Calculated properties

Q: What does DFT (PBEsol) give for CeC3O6H3 in R3m, #160 (-1% biaxial strain parallel to (0001)) (remark: doubtful)?
A: The average DOS within approximately ±0.4 eV of the Fermi level is 0.512 states/eV per atom.

Task: estimate the DFT (PBEsol) result for a sheet of PbBi2Se4 (+3% uniaxial strain in its plane, at right angles to a shortest lattice vector, other dimensions held).
Answer: valence band maximum below the vacuum level 5.91 eV

Task: estimate the SevenNet-0 (machine-learned potential) result for S1 Se1 Zn2 in R-3m, #166.
Answer: G_VRH 29.38 GPa, E_Hill 78.78 GPa, single-crystal elastic constant C11 131.5 GPa, single-crystal elastic constant C12 63.71 GPa, single-crystal elastic constant C13 53.08 GPa and single-crystal elastic constant C33 138.9 GPa

Task: estimate the SevenNet-l3i5 (machine-learned potential) result for B3 N1 P2 in Cmc2_1, #36 (remark: doubtful: it relaxed to a cell whose proportions differ from the given one's by over 8%).
Answer: lowest zone-centre optic mode frequency (negative when imaginary) 198.9 cm⁻¹

Task: estimate the PBE0 result for BaTiO3 in Amm2.
Answer: computed E_gap 4.31 eV
In experiments on BaTiO3 (perovskite), the band gap is 3.2 eV (approximate, undoped).

Task: estimate the rVV10 result for Ge2 Te5 Y2 in P-3m1, #164 (-1.5% biaxial strain parallel to (0001)) (remark: without LO-TO splitting).
Answer: highest-frequency Γ mode without LO–TO splitting 188 cm⁻¹

Q: What does DFT (PBE) give for an atomically thin sheet of Se1 Sn1?
A: The valence band maximum below the vacuum level is 4.57 eV.

Task: estimate the DFT-LDA result for Ag3 Au3 Sn2 in Amm2, #38 (remark: doubtful).
Answer: average DOS within approximately ±0.2 eV of the Fermi level 0.241 states/eV per atom

Q: What does vdW-DF-cx give for cubic ThO2 (+3.6% shear, axes [001] and [110])?
A: The strain energy per atom is 4.573 meV atom⁻¹ and the stress in shear is 2.815 GPa.

Q: What does r2SCAN+D4 give for cubic InAs in F-43m, #216 (-2% biaxial strain parallel to (001))?
A: The volume is 27.7 Å^3/atom.
When unstrained InAs (F-43m) is measured, the volume is 27.79 Å³/atom (diffraction).

Q: What does MACE-MPA-0 (machine-learned potential) give for As1 P4 in I4/mmm, #139?
A: The single-crystal elastic constant C11 is 141.8 GPa, the single-crystal elastic constant C12 is 51.54 GPa, the single-crystal elastic constant C13 is 55.29 GPa, the single-crystal elastic constant C33 is 195.0 GPa and the single-crystal elastic constant C44 is -7.94 GPa.

Task: estimate the DFT (PBEsol) result for PdNi3 in Cmmm.
Answer: lowest zone-centre optic mode frequency (negative when imaginary) 113.1 cm⁻¹

Q: What does HSE06@PBE give for Al2 Ga1 In3 N6 in Cm, #8 (+2% biaxial strain parallel to (100))?
A: The computed E_gap is 1.73 eV.

Q: What does PBE+U give for Al1 Ni2 O4 in Fd-3m, #227?
A: The formation energy per atom is -1.93 eV atom⁻¹.

Task: estimate the DFT (PBEsol) result for CoNi3Ge2Si2 in Pm.
Answer: formation energy per atom -0.48 eV atom⁻¹

Q: What does SCAN give for Ge1 Rh1 in Pm-3m, #221 (+4.5% shear, axes [110] and [001])?
A: The computed E_gap is 0.00 eV.
Experiment gives unstrained Ge1 Rh1 (P213) a band gap of 0 eV (metallic, no gap).

Q: What does DFT (PBE) give for zinc-blende InSb in F-43m, #216?
A: The bulk modulus B is 37 GPa.
Measurements on it find a bulk modulus of 47.3 GPa.

Task: estimate the DFT (PBE) result for Cd1 S3 Se1 Zn3 in Cm, #8 (remark: without LO-TO splitting).
Answer: highest-frequency Γ mode without LO–TO splitting 306 cm⁻¹

Task: estimate the r2SCAN+D3(BJ) result for Cs3 F4 Rb1 in Cmmm, #65.
Answer: electron effective mass 0.44 m₀

Task: estimate the DFT (PBE) result for BiAs in R3m (on the lattice of BiSb).
Answer: lowest zone-centre optic mode frequency (negative when imaginary) 101.6 cm⁻¹

Q: What does DFT (PBEsol) give for Heusler TiFe2Sn in Fm-3m, #225 (-0.8% biaxial strain parallel to (001))?
A: The average DOS within approximately ±0.2 eV of the Fermi level is 0.254 states/eV per atom, the average v_F is 1.558 10⁵ m/s, the strain energy per atom is 2.496 meV atom⁻¹ and the direction-averaged in-plane stress σ_ip (positive for tension) is -3.220 GPa.

Q: What does DFT (PBE) give for Se4 Ta1 V1 in P-6m2, #187 (collinear AFM, moments changing sign from one (0001) plane to the next)?
A: The average DOS within approximately ±0.4 eV of the Fermi level is 0.532 states/eV per atom and the largest local spin magnetic moment μ_spin is 0.909 μ_B.

Task: estimate the DFT (PBE) result for C1 Nb2 P2 Ta1 in Cm, #8.
Answer: formation energy per atom -0.61 eV atom⁻¹

Q: What does DFT (PBE) give for β′-AuZn (-2% biaxial strain parallel to (001))?
A: The volume is 16.2 Å^3/atom.
As measured, unstrained AuZn (Pm-3m) has a volume of 15.48 Å³/atom (diffraction).

Q: What does revPBE give for Co1 Ni1 W2 in P4/mmm, #123 (remark: not the ground state)?
A: The average DOS within approximately ±0.2 eV of the Fermi level is 1.160 states/eV per atom, the electron spin polarization in an energy window around E_F is 1.10 % and the largest local spin magnetic moment μ_spin is 0.595 μ_B.

Q: What does SevenNet-l3i5 (machine-learned potential) give for Al1 Ga1 Sb2 in P4/mmm, #123?
A: The G_VRH is 20.60 GPa, the E_Hill is 55.55 GPa, the single-crystal elastic constant C11 is 85.66 GPa, the single-crystal elastic constant C12 is 61.52 GPa, the single-crystal elastic constant C13 is 34.51 GPa and the single-crystal elastic constant C33 is 116.9 GPa.

Task: estimate the DFT (PBE) result for CoAuTe4 in P21/c.
Answer: volume 24.9 Å^3/atom

Task: estimate the PBE+D3(BJ) result for CdSnS2 in R3m (+0.75% uniaxial strain along [1-100]).
Answer: harmonic average of the effective mass of holes over crystal directions 0.438 m₀, strain energy per atom 0.121 meV atom⁻¹ and σ (uniaxial, tension positive) 0.238 GPa

Q: What does rVV10 give for Ga1 N1 in P6_3/mmc, #194 (P = 3 GPa)?
A: The relative change in volume ΔV/V_0 is -8.323 %.

Q: What does Stillinger-Weber (force field) give for Hg3STe2 in P3m1 (-0.75% uniaxial strain along [0001])?
A: The volume is 30.4 Å^3/atom.

Task: estimate the DFT-LDA result for Hg6SeTe5 in P3m1.
Answer: volume 32.9 Å^3/atom

Q: What does DFT (PBEsol) give for Ge3 Sn1 in P-3m1, #164 (+1.6% biaxial strain parallel to (0001)) (remark: without LO-TO splitting)?
A: The highest-frequency Γ mode without LO–TO splitting is 267 cm⁻¹.